formula & symmetry & functional & mean atomic volume [Å³ per atom] & experimental value \\
\hline
orthorhombic Rh1 Sb1 Th1 & Pnma, No. 62 & r2SCAN+rVV10 & 23.6 & - \\
monoclinic Lu1 O4 Ta1 & P2_1, No. 4 & r2SCAN meta-GGA & 11.6 & Lu1 O4 Ta1 (P2/c): volume 11.92 Å³/atom (diffraction) \\